Calculated properties

formula	space group	system	functional	remark	result	experiment
Sc2CuS	Cmcm	-	DFT (r2SCAN)	-	unit cell dimension a 3.626 Å; b-axis lattice constant 20.90 Å; c-axis lattice parameter 3.744 Å; density 4.342 g/cm3; average nearest-neighbor distance ⟨d_NN⟩ 2.556 Å; shortest nearest-neighbor distance 2.506 Å	-
Mg4ZnGa(110) surface	P4/mmm	d_slab = 4.6 Å	DFT-PBEsol	-	electron work function 3.61 eV	-
Na4InBr5(100) surface	I4/m	d_slab = 19.2 Å	sX-LDA	-	EA 2.13 eV	-
Sn2Ge5C	P1	-	DFT (r2SCAN)	-	average volume per atom 22.2 Å^3/atom	-
Ta2Ni2GeSi	Pmc21	(010) surface, 14.1 Å film	SevenNet-0 (machine-learned potential)	-	γ_surf 1.95 J m-2	-
BaCu2O3	Cmmm	neutral Cu self-interstitial, 36-atom supercell, referenced to the pure elements	hybrid DFT (HSE06)	doubtful: it includes the strain energy of another functional's geometry	defect formation enthalpy ΔH_f 0.85 eV	-
CuNb2O6	P-1	-	DFT (r2SCAN)	not the ground state	average volume per atom 12.4 Å^3/atom	CuNb2O6 (Pbcn): volume 11.26 Å³/atom (diffraction)
Mg8ScPt6(11-20) surface	R-3	d_slab = 7.7 Å	rMS-RPBEl	-	calculated bandgap 0.00 eV	-
TiIrAu(100) surface	C2/m	d_slab = 8.7 Å	r²SCAN+SOC	-	near-Fermi-level density of states (DOS, window half-width ≈ 0.2 eV) 0.871 states/eV per atom	-
BaMoF6	-	(11-20) slab, roughly 11 angstroms thick, using the ordered phase's crystallographic axes, outermost fluorine atoms replaced by bromine	HISS	-	largest local spin magnetic moment μ_spin 1.317 μB	-
LaCuIn2(001) surface	Cmcm	d_slab = 10.9 Å	r²SCAN+SOC	-	γ_surf 1.03 J m-2	-
Sc6Ru5Co(001) surface	Immm	d_slab = 20.0 Å	DFT (r2SCAN)	-	near-Fermi-level density of states (DOS, window half-width ≈ 0.2 eV) 0.738 states/eV per atom	-